| Formula | Symmetry | Case | experiment | Theory | Cell volume per atom [Å³/atom] |
|---|---|---|---|---|---|
| anti-Ruddlesden-Popper Sr₄Sb₂O | I4/mmm, tetragonal | - | - | SevenNet-0 (machine-learned potential) | 31 |
| FePtNi | P3m1 | -0.5% biaxial strain in the (0001) plane | - | DFT-PBE | 13 |
| Ti4CN3 | C2/m | - | - | GFN1-xTB (tight binding) | 9 |
| ordered Sn₀.₅Si₀.₅O₂ | Cmmm, orthorhombic | (001) biaxial strain, ε = -0.5% | - | PET-MAD-S 1.6 (machine-learned potential) | 10 |
| LN-type ZnSnO₃ | - | - | - | MACE-MPA-0 (machine-learned potential) | 12 |
| HfTaC₂ | R3̄m, rhombohedral | - | - | DFT-PBEsol | 12 |
| Ga₂Al₂SbAs₃ | P4̄m2, tetragonal | - | - | SCAN | 24 |
| Ge₆Si₅C | P3m1, trigonal | - | - | DFT (LDA) | 19 |
| Ta₂AlCN₂ | Pm, monoclinic | - | - | DFT-PBEsol | 11 |
| ZnS | P6₃mc, hexagonal | - | volume 19.78 Å³/atom (16-layer polytype, diffraction) | Stillinger-Weber (force field) | 20 |
| Y₂Se₂HI | Pmm2, orthorhombic | (010) biaxial strain, ε = +3% | - | PET-MAD-S 1.6 (machine-learned potential) | 26 |
| HfC | P6₃mc, hexagonal | - | - | DFT-PBEsol | 16 |
| B2 LaHg | - | - | volume 28.25 Å³/atom (diffraction) | PET-MAD-S 1.6 (machine-learned potential) | 30 |
| ordered GaSe₀.₅S₀.₅ | P3m1, trigonal | (0001) biaxial strain, ε = -3% | - | PBE+D3(BJ) | 22 |
| Li₃GaN₂ | I4₁/amd, tetragonal | - | Li3GaN2 (Ia-3): volume 9.20 Å³/atom (diffraction) | DFT-PBE | 12 |
| diamond cubic Si | Fd-3m | - | volume 20.02 Å³/atom (diffraction) | GFN1-xTB (tight binding) | 22 |